Computed values

crystal & symmetry & case & measured & functional & remark & result \\
\hline
Nb2CS2 & R-3m & r2SCAN structure & - & PBEsol + Boltzmann transport with a constant relaxation time & the same calculation in r2SCAN missed its lab check on Hall coefficients for a constant mean free path; without dispersion, so weakly bound layers or chains may lie too far apart; the mean Hall coefficient's sign depends on the scattering that is assumed; so anisotropic that a polycrystal's value can lie far from the mean & ordinary weak-field Hall coefficient at 295 K (negative if electron-like) (field along a) 0.810 ×10⁻¹⁰ m³/C; ordinary weak-field Hall coefficient at 295 K (negative if electron-like) (field along c) -3.03 ×10⁻¹⁰ m³/C; ordinary weak-field Hall coefficient at 295 K (negative if electron-like) (averaged over directions) -0.469 ×10⁻¹⁰ m³/C \\
wurtzite AlN co-doped with Mg (16.7% of cation sites) and Hf (16.7% of cation sites) & - & zero stress, one Al32Mg8Hf8N48 SQS supercell, coherent switching path through the planar layered-hexagonal structure & - & HSE06 on r2SCAN+rVV10 geometries & - & calculated band gap (at the transition state) 2.32 eV \\
InAl7N8 & Cm & interstitial Si, an ordered alloy & - & r2SCAN with HSE06 band edges & a lower state may be missing; not converged with the cell's size; a charge may not be stable; the host's gap may be too narrow & transition level above valence band (-1/-2) 4.31 eV; transition level below conduction band (-1/-2) 0.22 eV \\
amorphous multicomponent oxide with In, Ga and Zn cations in a mole ratio of 1:2:1 & - & Ga atom (bonded to 4 O; 3.89 Å from the defect) at an O vacancy holding one H (charge -1; as H on metal; the missing O was bonded to 3 Ga; nearest metals Ga at 1.4 Å, Zn at 2.0 Å, Ga at 2.3 Å, Zn at 3.0 Å and Ga at 3.2 Å) & - & r2SCAN meta-GGA & not checked against measurements; a learned potential made the glass; metals trap two of the electrons, and in HSE06 such forms are almost never as stable as charge +1; without the cell's charged background, about 0.2 eV higher per unit of positive charge; with the core hole its sign may differ & initial-state Ga 1s binding-energy shift (relative to its element's mean in the defect-free film) 0.10 eV; initial-state Ga 1s binding-energy shift (relative to the same atom without the defect) 0.28 eV \\
Ti(OiPr)4 adsorbed on a free monolayer of h-BN & - & adsorbed as the whole molecule, 0.74 per square nanometre & - & r2SCAN+rVV10 & not checked against measurements & adsorption energy (negative if bound) -0.89 eV \\
ScAl3 & Pm-3m & O(i) diffusion, p(H2O) = p(H2) = 1 bar, assuming a dilute solution and no compound formation & - & r2SCAN + harmonic transition-state theory & not checked against measurements; beyond the dilute limit, so only a formal value & log10 of the permeability in atoms/(m s) (100 °C) 23.3; log10 of the permeability in atoms/(m s) (400 °C) 22.1; log10 of the permeability in atoms/(m s) (800 °C) 21.7 \\
amorphous multicomponent oxide with In, Ga and Zn cations in a mole ratio of 2:1:1 & - & In atom (bonded to 5 O and 1 H; to 6 O without the defect; 1.83 Å from the defect) at interstitial H (charge -1; as H on metal; nearest metals Zn at 1.6 Å, In at 1.8 Å, In at 3.2 Å, In at 3.4 Å and Ga at 3.5 Å) & - & r2SCAN meta-GGA & such values missed their lab check, which had only other elements; a learned potential made the glass; usually not the lowest form at this charge; includes a lasting rearrangement of the glass & quadrupole coupling C_Q of ¹¹⁵In -124 MHz; field-gradient asymmetry η 0.71 \\
the reaction CH3CH(CH3)CH3* → CH3CH(CH2)CH3* + H* on Al-terminated RuAl(100) & - & - & - & r2SCAN+rVV10//rev-vdW-DF2 & the same calculation in rev-vdW-DF2 missed its lab check & activation barrier from the adsorbed reactant 1.50 eV; energy of the transition state relative to the gas-phase reactant 1.12 eV \\
first transition state in the aqueous cleavage of the Si-N bond of Si(OH)3-NH2 (a cluster model of silicon nitride) by F⁻ & - & 4 further explicit waters, etchant at 1 mol/L, associative path; at this point: Si-F forms & - & ωB97M-V/SMD//B3LYP-D4 & - & Si-N Wiberg bond order (bond to the leaving group) 0.76; intrinsic atomic orbital charge on the central Si 1.87 e; intrinsic atomic orbital charge on the leaving N -1.02 e; Si-F Wiberg bond order (forming bond) 0.20 \\
the gas-phase dissociative electron attachment e⁻ + Ta(allyl)Cl4 → Ta(allyl)Cl3 + Cl⁻ & - & - & - & ωB97M-V//ωB97X-D3(BJ) & not checked against measurements & thermochemical threshold energy at 0 K -0.29 eV \\
amorphous multicomponent oxide with In, Ga and Zn cations in a mole ratio of 1:1:4 & - & O atom (bonded to 2 In and 2 Zn; 3.27 Å from the defect) at an O vacancy (charge +2; the missing O was bonded to 2 In and 2 Zn; nearest metals Zn at 2.4 Å, In at 2.4 Å, In at 2.4 Å, Zn at 2.9 Å and Zn at 3.4 Å) & - & r2SCAN meta-GGA & not checked against measurements; a learned potential made the glass; without the cell's charged background, about 0.2 eV higher per unit of positive charge; with the core hole its sign may differ & initial-state O 1s binding-energy shift (relative to its element's mean in the defect-free film) 0.33 eV; initial-state O 1s binding-energy shift (relative to the same atom without the defect) 0.19 eV \\
the gas-phase dissociative electron attachment e⁻ + IrHCl3 → IrHCl2 + Cl⁻ & - & - & - & r2SCAN-D4//ωB97X-D3(BJ) & not checked against measurements & thermochemical threshold energy at 0 K -1.01 eV \\
amorphous Al3O3N & - & one Ar atom, at one cell's lowest site, centred 1.54 Å from the nearest atom of the undisturbed glass, closest contact Ar to O 2.74 Å & - & PBE0-D3(BJ) on r2SCAN+rVV10 geometries & not checked against measurements; a learned potential made the glass; bonds of the glass change & solution energy (from the free gas, negative if bound) 1.48 eV \\
gas-phase dissociation SiMe2(OSiMe3) → SiMe2 + OSiMe3 & - & - & - & PBE0-D3(BJ)//ωB97X-D3(BJ) & not checked against measurements & bond dissociation energy at 0 K 4.58 eV \\
beta-Si3N4 & - & complex of a substitutional B impurity at the Si site and a substitutional C impurity at the Si site, charge +1, Cs symmetry, local vibrational mode: the highest of 4 found about its light atoms, mainly a stretch of N-C & - & r2SCAN meta-GGA & further local modes may be missing & isotope shift of the harmonic wavenumber (¹³C in place of ¹²C at the defect's C) -31.1 cm-1; isotope shift of the harmonic wavenumber (¹⁵N in place of ¹⁴N at an N 1.38 Å from the defect's C) -9.1 cm-1 \\
*SiHCl3 → *SiCl3 + *H on NiSi2(111) (Si-terminated) & - & - & - & RPBE//rev-vdW-DF2 & - & energy of the transition state relative to the gas-phase reactant 0.90 eV \\
ZrO2:Ce (Pca2₁, Ce on 18.8% of cation sites) & - & zero external stress, one special quasi-random Zr26Ce6O64 cell, domain-wall-free switching with interchange of the spacer and polar layers & - & r2SCAN+rVV10 & - & volume per cation site (at the transition state) 35.29 Å³; calculated band gap (at the transition state) 2.45 eV \\
diamond cubic Si & - & complex of a B substitutional and a Ni interstitial, charge -1, C3v symmetry, local vibrational mode: the only one found about its light atoms & - & r2SCAN meta-GGA & further local modes may be missing & harmonic wavenumber 757 cm-1; harmonic wavenumber (64-site cell, one k-point) 740 cm-1; harmonic wavenumber (¹⁰B in place of ¹¹B at the defect's B) 790 cm-1; harmonic wavenumber (³⁰Si in place of ²⁸Si at a Si 2.03 Å from the defect's B) 755 cm-1 \\
RuBr3 & P63/mcm & - & volume = 26.69 Å³/atom (293 K, diffraction) & rev-vdW-DF2 & has imaginary modes; open d shells are described poorly without a U & volume 26.6 Å³ per atom \\
interstitial F in a stack of amorphous Al2O3 between W(110) electrodes with 6.2 more O per nm² & - & 1.8 Å from the electrode's outer plane at interface 1, 8.8×10¹³ per cm² & - & HSE06 hybrid DFT & one site in one model; not checked against measurements & formation energy at the electrode's Fermi level (against F2 molecules) -3.99 eV \\
am-Al2O3 with a surface OH concentration of 7.2 per nm² & - & surface Al atom (bonded to 5 O, and to O of the adsorbate; 2.0 Å below the adsorbate-free surface's top heavy atom) beside intact adsorbed butanal, surface coverage 0.90 nm⁻² & - & r2SCAN ΔSCF on r2SCAN+rVV10 geometries & one small patch, and a learned potential made the glass; the surface is metastable, as it has a lower form & core-level Al 2p3/2 binding-energy shift (relative to the substrate's own line) 0.64 eV; initial-state part of the Al 2p3/2 shift (relative to the substrate's own line) 0.53 eV; final-state (screening) part of the Al 2p3/2 shift (relative to the substrate's own line) 0.11 eV \\
gas-phase reaction TeH(NEtMe) → TeH(NHMe) + C2H4 & - & - & - & transition-state theory on CCSD(T)//PBE0-D3(BJ) & not checked against measurements & log10 of the high-pressure rate constant in s⁻¹ (200 °C) -15.7; log10 of the high-pressure rate constant in s⁻¹ (300 °C) -10.6; log10 of the high-pressure rate constant in s⁻¹ (400 °C) -7.0 \\
polar orthorhombic (space group No. 29) HfO2 co-substituted with Y (12.5% of cation sites) and Ce (6.25% of cation sites) plus compensating O-site vacancies (3.12% of O sites) & - & at zero stress, single quasirandom Hf26Y4Ce2O62 supercell without domain walls, tensor axes: 1 long axis, 3 along P (P = 0 in fluorite) & - & DFT (PBEsol) & not checked against measurements; the polar phase is strongly distorted & piezoelectric constant e33 -0.51 C/m²; piezoelectric constant e31 -0.17 C/m²; piezoelectric constant e32 -0.73 C/m²; piezoelectric constant e15 0.22 C/m²; piezoelectric constant e24 0.56 C/m² \\
wet-etch step in which H3PO4 in water breaks the Zr-O bond of the ZrO2 cluster model ZrF3-OZr(OH)3 & - & 3 further explicit waters, etchant at 1 mol/L, a second alternative to the lowest path found, a path on which the metal first binds the new group & - & ωB97M-V/SMD//B3LYP-D4 & this method missed its lab check; the metal has fewer neighbors than in many solids, so may react far more easily than its film; the metal may hold too few waters; ωB97M-V's barriers on metals are below measured ones; forms with a further bridge, which can be much lower, were left out & Gibbs energy barrier at 25 °C (largest rise from the reactants or any minimum reached first) 67.1 kJ/mol \\